* orthorhombic RhOBr (Pmmn, orthorhombic): HSE06 calculated band gap 1.39 eV
* orthorhombic AuKO2 (Immm, orthorhombic), temperature: 300: Boltzmann equation in PET-MAD, on a structure that the potential relaxed and DFT didn't share of the lattice thermal conductivity that is tunnelling between modes at 300 K by the Boltzmann equation in a learned potential 5 %, share of the heat-carrying phonons' scattering that is by four-phonon collisions at 300 K by the Boltzmann equation in a learned potential 17 %, free path beyond which half of the heat is carried at 300 K by the Boltzmann equation in a learned potential 7.5 nm
* tetragonal ordered Mg0.375Cd0.625 (I4/mmm, tetragonal): r²SCAN volume 21.2 Å³ per atom
* rhombohedral NaH3F4 (R-3, rhombohedral): r²SCAN+rVV10 density 2.17 g/cm³, energy above competing phases -5 meV/atom, cohesive energy 3.53 eV/atom
* tetragonal Cu3SmBa2O6 (P4/mmm, tetragonal): r²SCAN (remark: 4f moments left out) largest atomic moment 0.49 μB, magnetisation 0.00 T, lead of parallel spins over the best other order -59 meV per magnetic atom
* orthorhombic NiTi2P2 (Pmn21, orthorhombic): r²SCAN calculated band gap 0.00 eV
* hexagonal Na2MoO6Se (P63, hexagonal): r²SCAN+U formation energy -1.72 eV per atom
* spinel Co2GeO4: a test of r²SCAN+U's magnetic order (no splitting calculated) mean altermagnetic splitting in HSE06 0.000 eV
* orthorhombic NbTlO3 (Ima2, orthorhombic): PBEsol calculated least direct gap 1.61 eV
* KBH4 (Fm-3m): HSE06 calculated band gap 6.67 eV
* trigonal V2InRb3O8 (P-3m1, trigonal): HSE06 calculated band gap 5.07 eV
* cubic CoBaO3: r²SCAN calculated band gap 0.00 eV
* RbTiCl4 (Cmcm): constrained RPA (on PBEsol's bands without spin) repulsion U in the frontier d bands by constrained RPA 3.2 eV, Hund's coupling J in the frontier d bands by constrained RPA 0.36 eV, ratio U/W of the frontier d bands by constrained RPA 2.80, ratio of the cost of moving an electron between two ions to its orbitals' spread by hopping 3.12
* cubic NbNaF6 (Fm-3m, cubic): PBE volume 19.3 Å³ per atom
* monoclinic ReCuO4 (C2, monoclinic): r²SCAN volume 23.9 Å³ per atom
* cubic TaBeCsO4 (F-43m, cubic): HSE06 calculated band gap 5.82 eV
* NaBiHf2O6 (Pmc21): a fit to the RPA's screening (on r²SCAN's bands) inverse range of the screening 1.38 Å⁻¹
* TiH (C2/m): r²SCAN volume 9.9 Å³ per atom
* trigonal Mg3B2N4 (P-3m1, trigonal): r²SCAN net magnetic moment 0.00 μB per atom
* tetragonal Pt2CoFe (P4/mmm, tetragonal): r²SCAN+rVV10 formation energy -0.29 eV per atom
* half-Heusler NbIrGe (F-43m): PBE formation energy -0.61 eV per atom
* rhombohedral Ni3Fe3Si2 (R3m, rhombohedral): r²SCAN net magnetic moment 0.00 μB per atom
* KMoCl4 (R3): r²SCAN volume 28.7 Å³ per atom
* elpasolite InNaRb2F6: r²SCAN density 4.33 g/cm³, energy above competing phases -49 meV/atom, cohesive energy 4.04 eV/atom
* monoclinic CrCu3F12 (P21/c, monoclinic): r²SCAN+U calculated band gap 0.58 eV
* cubic NbCuBa2O6 (Fm-3m, cubic): r²SCAN formation energy -2.54 eV per atom
* KGeI3 (P21/m): HSE06 calculated least direct gap 2.89 eV
* triclinic PdNa2Br5 (P1, triclinic): r²SCAN+rVV10 formation energy -1.03 eV per atom
* orthorhombic AlBe2CN (Pnma, orthorhombic): r²SCAN density 2.82 g/cm³, energy above competing phases 135 meV/atom, cohesive energy 5.41 eV/atom
* monoclinic EuSr3O4 (C2/m, monoclinic): r²SCAN volume 16.9 Å³ per atom
* tetragonal Fe2Mn3O2F8 (P42/mnm, tetragonal), transition: Curie: r²SCAN+U fit to orders Curie-Weiss temperature by the fit to orders -462 K, magnon bandwidth by the fit to orders 79 meV, spin-wave stiffness by the fit to orders 275 meV Å²
* rhombohedral NbCsF6 (R-3, rhombohedral): r²SCAN volume 18.1 Å³ per atom [experiment: volume = 18.22 Å³/atom (diffraction)]